Calculated properties

YPtBi (space group F-43m) / LDA / volume per atom 23.9 A^3/atom
GaAlO3 (space group R3m), +0.5% biaxial strain in the (0001) plane / PBEsol on HSE06 bands + spin-orbit coupling / one-third of the trace of the electron mobility tensor at 300 K 93.01 cm2/V·s / μ_n (∥ strain plane, avg., 300 K) 106.5 cm2/V·s / electron mobility perpendicular to the strained plane at 300 K 66.05 cm2/V·s
Au, at 4.5 GPa / MS2 / volume per atom 16.5 A^3/atom; vs expt.: Au (Fm-3m) at ambient pressure: volume 16.88 Å³/atom (293 K, diffraction)
B2 RuGa / PBE (remark: without LO-TO splitting) / highest-frequency Γ mode without LO–TO splitting 208 cm^-1
KLiSe (space group P4/nmm), +0.75% biaxial strain in the (110) plane / HSE06 / computed band gap E_g 3.61 eV
AlB2-type TaB2 (space group P6/mmm) / MACE-MPA-0 (machine-learned potential) / volume per atom 9.2 A^3/atom; vs expt.: volume 8.98 Å³/atom (diffraction)
PbZnSe2 (space group P-4m2) / LDA (remark: doubtful: the cell is unstable against strain in DFT) / elastic constant C11 64.18 GPa / elastic constant C12 31.09 GPa / elastic constant C13 48.03 GPa / elastic constant C33 82.35 GPa / elastic constant C44 -44.75 GPa
VMoN2 (space group Imm2) / r2SCAN (remark: without LO-TO splitting) / highest-frequency Γ mode without LO–TO splitting 643 cm^-1
hexagonal Ag2O (space group P-3m1) / LDA / density of states within about 0.2 eV of the Fermi energy 0.607 states/eV per atom / average electron speed at the Fermi level 4.042 10⁵ m/s
LiAg7 (space group Fm-3m) / MACE-MPA-0 (machine-learned potential) / Hill shear modulus 24.98 GPa / polycrystalline Young's modulus (Hill) 67.27 GPa / elastic constant C11 89.39 GPa / elastic constant C12 64.98 GPa / elastic constant C44 40.18 GPa / ν_VRH 0.347
ordered Sc0.25Ga0.25Al0.5N (space group P-42m), +3.6% biaxial strain in the (001) plane / GW (G₀W₀@PBE) / computed band gap E_g 3.95 eV
Al2PSb (space group P3m1), at 2 GPa / r2SCAN+D4 / volume per atom 23.8 A^3/atom
Ga2InN3 (space group P3m1) / GW (G₀W₀@PBE) / computed lowest direct bandgap 1.151 eV
ordered Nb0.5Ta0.5C (space group R-3m), on the lattice of ZrTaC2 / PBEsol / mean nearest-neighbor separation 2.268 Å / average distance from the Nb site to its 6 nearest neighbors 2.287 Å
ordered Sn0.25Si0.75O2 (space group Immm) / PET-OMAD-S (machine-learned potential) / Debye temperature from elastic constants 858.0 K
Li2O (space group Fm-3m) / PBE+D3 / volume per atom 8.0 A^3/atom; vs expt.: volume 8.26 Å³/atom (diffraction)